PBE+U run on Zr₂TiSiO₈ [I-4m2] finished: volume per atom = 12.0 A^3/atom
PBEsol run on Sc₂In₂AlN₅ [R3m] finished: lattice parameter a = 3.163 angstrom, cell parameter along the c axis = 38.67 angstrom, crystallographic density Dx = 6.192 g cm⁻³, average nearest-neighbor distance = 2.214 angstrom
PBEsol run on Ti5Al2C3 [R-3m] finished: enthalpy of formation = -0.81 eV atom⁻¹
PBE+D3(BJ) run on SbNbBi₂I₂ [P-6m2] finished: volume per atom = 28.4 A^3/atom
r2SCAN run on NaSb [P4/mmm] finished: volume per atom = 25.7 A^3/atom; vs expt.: NaSb (P21/c): volume 29.80 Å³/atom (diffraction)
PBE run on yttrium phosphate [I4₁/amd], using the YAsO₄ cell parameters finished: total (electronic + ionic) dielectric constant = 14.8; vs expt.: unstrained YPO4 (xenotime, I41/amd): static permittivity 8.1 (natural mineral)
GLLB-SC run on alpha-cristobalite silica [P4₁2₁2] finished: harmonic mean of the directional hole effective masses = 1.857 m_e
MACE-MPA-0 (machine-learned potential) run on Mo₂Ru₅Co [Amm2], biaxially strained by -1% in the (010) plane finished: volume per atom = 13.8 A^3/atom
EAM (force field) run on Fe₂Co₂PdNi [P4/mmm] finished: C44 = 109.4 GPa
PBEsol run on IrMn [P4/mmm], +3% [110] uniaxial strain finished: near-Fermi-level density of states (DOS, window half-width ≈ 0.2 eV) = 0.978 states/eV per atom, avg. Fermi velocity vF = 4.863 10⁵ m/s, spin polarization ratio near the Fermi energy = 14.24 %
LAK run on Fe₄C [Pm-3m], using the V₄C cell parameters finished: computed VBM–CBM gap = 0.00 eV
BLYP run on PbCdSSe [R3m] finished: computed direct band gap = 1.127 eV